DFT results

Tersoff (force field) predicts that 2H-SiGe (uniaxial strain ∥ [1-100]: +2%) has a lowest optical phonon at the zone centre (negative if imaginary) of 123.4 cm⁻¹.
HSE06@PBE predicts that tetragonal CsInS2 (space group I4/mcm) has a calculated band gap of 3.13 eV.
Measurements on unstrained MnGe (B20, P213) find a saturation moment per atom of 0.95 μB (in a saturating field, 5 K, approximate; field-induced technical saturation above about 13 T, helimagnet, magnetization curves). DFT-PBE gives B20 MnGe (under biaxial strain of +1.5% in the (001) plane, other dimensions fixed) a net moment of 1.02 μB per atom.
DFT-PBE gives HfZrTi2O8 (space group Pm) a shortest distance from O to its first shell of neighbours of 1.936 Å and a longest distance from O to its first shell of neighbours of 2.155 Å.
PBE0 predicts that Al3As2Sb (space group P3m1) (on the lattice of Ga3As2Sb) has a calculated band gap of 1.99 eV.
LAK gives rhombohedral Sn2PbSi (space group R3m) (lattice fixed to that of Sn2GeSi) a density of states within about 0.2 eV of the Fermi level of 0.054 states/eV per atom.
DFT-PBE predicts that trigonal Ga2AlPAs2 (space group P3m1) (uniaxial strain ∥ [0001]: -1.2%) has a volume of 22.5 Å³ per atom.
PET-OMAD-S+D3(BJ) (machine-learned potential) gives Cs2Au2I3Cl3 (space group Fmm2) (-3.6% uniaxial strain along [001], other dimensions held) an energy relative to the unstrained cell of 7.271 meV/atom and a uniaxial stress, positive in tension of -2.192 GPa.
SCAN predicts that tetragonal Lu2AsPO8 (space group I-4m2) has a calculated smallest direct gap of 4.788 eV.
DFT-PBE predicts that tetragonal HfNbGe2O8 (space group P-4m2) (external pressure of 3 GPa) has a change in volume of -2.103 %.
DFT-PBEsol gives monoclinic PtCu3Sn4 (space group P2/m) a lattice constant a of 5.140 Å, a lattice constant b of 4.143 Å, a lattice constant c of 7.056 Å, a density of 9.511 g/cm³, a mean distance to the nearest neighbour of 2.619 Å and a β of the conventional cell of 90.16 °.
In the lab, YNi2Si2 (I4/mmm) at ambient pressure shows a volume of 14.97 Å³/atom (diffraction). MACE-MPA-0 (machine-learned potential) predicts that tetragonal YNi2Si2 (space group I4/mmm) (external pressure of 8 GPa) has a volume of 14.3 Å³ per atom.
RPBE predicts that monoclinic CdHg4ZnS6 (space group Cm) has a calculated band gap of 0.28 eV.
DFT-PBEsol predicts that ScTaO4 (space group Pc) (at 6 GPa) has a volume of 10.4 Å³ per atom.
DFT (LDA) gives tetragonal Ge2Si (space group I-4m2) a volume of 21.6 Å³ per atom.
PBE+D3(BJ) predicts that rhombohedral Cd2AsCl (space group R3m) has a volume of 29.2 Å³ per atom.
DFT-PBE predicts that HgZnTe2 (space group R3m) has a volume of 33.1 Å³ per atom.
Measurements on unstrained TiO2 (anatase, I41/amd) find a hole mass of 0.8 m_e. DFT-PBEsol gives trigonal TiO2 (space group P3221) (uniaxial strain ∥ [1-100]: +1.6%) (remark: doubtful) a hole mass (harmonic mean over directions) of 1.697 m_e.
DFT (LDA) gives a nanosheet of CoCrCl6 (+4% uniaxial strain along the shortest lattice vector) an ionization potential of 6.37 eV.
DFT-PBE gives defect chalcopyrite ZnGa2Se4 (+3% biaxial strain parallel to (001)) a hole mass (harmonic mean over directions) of 0.367 m_e, an energy relative to the unstrained cell of 6.691 meV/atom and a mean in-plane stress, positive in tension of 1.438 GPa.
DFT-PBE predicts that a nanosheet of MnCl2 has a lattice constant a of 3.709 Å, a mean distance to the nearest neighbour of 2.551 Å and a height between the outermost atoms of 2.773 Å.
DFT-r2SCAN predicts that CsKPb2Cl6 (space group P4/mmm) has a calculated smallest direct gap of 2.344 eV.
In the lab, TaNO (C2/m) shows a = 12.931, b = 3.874, c = 6.698 Å (powder X-ray diffraction, on the paper's own axes). DFT-r2SCAN predicts that TaNO (space group C2/m) (+0.8% biaxial strain in the (001) plane) has a lattice constant a of 13.19 Å, a lattice constant b of 3.895 Å, a lattice constant c of 6.709 Å, a density of 8.542 g/cm³, a mean distance to the nearest neighbour of 1.953 Å and a shortest distance from O to its first shell of neighbours of 1.916 Å.
DFT-r2SCAN gives Zn2PCl (space group P-6m2) a density of states within about 0.2 eV of the Fermi level of 0.121 states/eV per atom.